crystal, symmetry, system, lab value, method, remark, result
Ba₂Sr₂CaTi₅O₁₅, Amm2, -, -, "r2SCAN with independent particles and HSE06's gap, at 589 nm", -, birefringence at 589 nm (if below the direct band gap) 0.057; index of refraction at λ = 589 nm (if hν is below the direct bandgap) 2.26
Cs2Ag2F5, P4/mmm, -, -, r2SCAN+rVV10, -, shear modulus 19 GPa; E-modulus 50 GPa
Ni₂GaO₄, Fd3̄m, -, -, r2SCAN, -, volume 9.8 Å³ per atom
Y₂ZrO₅, Cmc2₁, -, -, HSE06, -, maximum directional lattice thermal conductivity κ_lat at T = 300 K (BTE with HSE06 force constants) 10.62 W/m·K; relative increase in HSE06 κ_ph at T = 300 K with all elements monoisotopic 0.26 %
Sr₆YSc(BO₃)₆, R3̄, -, -, r2SCAN, -, ρ_calc 4.19 g/cm³; decomposition energy (negative if stable) -9 meV atom⁻¹; cohesive energy (E_coh) 6.54 eV atom⁻¹
RaSrZr₂O₆, P4/mmm, -, -, r2SCANh, -, volume 14.7 Å³ per atom
Ba₃Al₃N₅, P1̄, -, -, G0W0@r2SCAN (with r2SCAN's spin-orbit coupling added), -, "calculated min. direct gap (G0W0, incl. SOC) 3.12 eV; calculated energy difference between the lowest direct and fundamental quasiparticle gaps (G₀W₀ including spin–orbit coupling) 0.08 eV"
Zn₄TeSe₂S, I4̄2m, -, -, HSE06, -, calculated minimum direct band gap 2.33 eV; calculated SOC-corrected band gap 2.19 eV; ρ_calc 5.09 g/cm³; decomposition energy (negative if stable) 22 meV atom⁻¹
MnCo2Ga3, P4/mmm, (103) surface, -, r2SCAN, -, workfunction 4.65 eV
Ag₆Zn₇, R3̄m, -, -, r2SCAN, -, ΔE_f -0.05 eV atom⁻¹
potassium wolframate (K₂WO₄), C2/m, -, -, r2SCAN+rVV10, -, highest AO figure of merit for longitudinal acoustic waves 9.43 10⁻¹⁵ s³/kg; largest Brillouin scattering figure of merit n⁷p²/ρv 144 10⁻⁹ m² s/kg; mean refractive index change per unit pressure 14.21 10⁻³ per GPa
La₅B₂O₂N₄, C2/m, "gap: HSE06, wavelength: 248, period: 100, width: 30, height: 150", -, "PBEsol, with independent particles", -, real part of the film's complex refractive index at 248 nm 2.53; extinction coefficient k of the film at 248 nm 1.15
BeSiSbP, Cc, -, -, r2SCAN, -, ρ_calc 3.89 g/cm³; decomposition energy (negative if stable) 63 meV atom⁻¹; cohesive energy (E_coh) 3.77 eV atom⁻¹
Ti₂ZnIn(001), P4/mmm, -, -, r2SCAN, -, specific surface energy 1.97 J/m^2
SrPd₂Bi₂, P2₁/m, -, -, r2SCAN, -, ΔE_f -0.64 eV atom⁻¹
MnIrO₄, I4₁md, -, -, Boltzmann equation in r2SCAN, -, average frequency-normalised phonon broadening at 300 K at the r2SCAN level 0.5 %
chalcopyrite copper aluminum telluride, -, -, -, "r2SCAN with the gap of HSE06, with independent particles", -, extinction coefficient k of the film at 365 nm 1.00; real part of the film's complex refractive index at 365 nm 3.86
Ti₄CuO₂, C2/m, -, -, r2SCAN, -, ΔE_f -1.52 eV atom⁻¹
perovskite gadolinium indate, -, temperature: 300, -, Boltzmann equation in r2SCAN, without scattering by spins, "κ_l,avg (300 K, phonon BTE, r2SCAN) 1.90 W/m·K; smallest principal value of the lattice thermal conductivity tensor at 300 K calculated with the r²SCAN functional 1.69 W/m·K; r2SCAN Boltzmann-transport lattice thermal conductivity anisotropy (highest/lowest direction) at 300 K 1.21"
BaCaCoN₂, C2/m, -, -, r2SCAN, -, ΔE_f -0.66 eV atom⁻¹
cubic CuIr₂S₄, -, -, -, r2SCAN, -, shear modulus 51 GPa; E-modulus 134 GPa
RhCuGa2, Cmme, -, -, r2SCAN, -, ΔE_f -0.47 eV atom⁻¹
Y₄Ni₂GaGe₄, C2/m, -, -, "r2SCAN, for the best-conducting or the mean polarisation", above a zero of ε1 at 0.72 eV that is too damped to count, lowest plasmon energy ħω_p (highest-conductivity or averaged polarization) 15.52 eV
Bi₄Te₃S₃, R3m, -, -, rev-vdW-DF2, -, ΔE_f -0.32 eV atom⁻¹
Cd2GeSe4, I-42m, -, -, DD-RSH-CAM with spin-orbit coupling, -, calculated bandgap 2.74 eV
mayenite electride (C12A7:e-), -, -, volume 14.79 Å³/atom (diffraction), r2SCAN, -, volume 14.9 Å³ per atom
Zr3Ru4In, R-3m, -, -, linear response in r2SCAN, -, r2SCAN electron-phonon coupling constant λ including any spin-orbit correction 0.24
CuGa3P2Se2, P-4m2, -, -, r2SCAN's bands fitted to HSE06's (with spin-orbit coupling), -, E_g of the adopted band structure in HSE06 with spin-orbit interaction 1.53 eV
Sr₂Nb₅O₉, P4/mmm, -, -, r2SCAN, -, shear modulus 109 GPa; E-modulus 276 GPa
Mn₁₇Fe₁₂(110), I4̄3m, -, -, r2SCAN, -, specific surface energy 1.72 J/m^2
ilmenite-type magnesium metatitanate, -, "gap: HSE06, wavelength: 589, thickness: 500", "refractive index 2.19 (geikielite (hexagonal), mean index)", "r2SCAN with independent particles and HSE06's gap, at long wavelengths", -, zero-frequency IPA refractive index n(0) 2.05; long-wavelength birefringence in the independent-particle approximation 0.162
Pt₇InSb₂, I4/mmm, -, -, r2SCAN+rVV10, -, shear modulus 64 GPa; E-modulus 173 GPa